DFT results

| Formula | Space group | System | Theory | Volume [Å³/atom] | observed |
|---|---|---|---|---|---|
| Zr₂VRu₃Si₃ | #38 | - | PBEsol | 14.8 | - |
| CuPt-ordered GaP₀.₅As₀.₅ | - | R3m ordering, 50% unlike pairs | GFN1-xTB (tight binding) | 23.3 | - |
| L12-ordered PtFe₃ | - | - | PBEsol | 12.4 | volume = 12.97 Å³/atom (diffraction) |
| ordered Cd₀.₅Zn₀.₅O | #156 | ε_biax = -0.75% in the (0001) plane | PBEsol | 13.8 | - |
| cubic disilver oxide | #224 | - | vdW-DF-cx | 17.9 | volume = 17.50 Å³/atom (diffraction) |
| VCoSi2 | P4/mmm | - | r2SCAN | 11.5 | - |
| Pd₂V₄O₉F₂ | #12 | - | PBE+U | 12.1 | - |
| GeSb₂SeTe₃ | #44 | - | PBEsol | 30.1 | - |
| Cs₂ScTa₂O₈ | #123 | - | PBE | 17.5 | - |
| FeNiB₂ | #38 | ε_biax = +1.2% in the (001) plane | MACE-MPA-0 (machine-learned potential) | 7.9 | - |
| Hf₂Nb₃N₅ | #166 | - | PET-OMAD-S (machine-learned potential) | 10.8 | - |
| LiNbO3-type lithium metatantalate | - | - | PET-OMAD-S+D3(BJ) (machine-learned potential) | 10.2 | volume = 10.57 Å³/atom (293 K, diffraction) |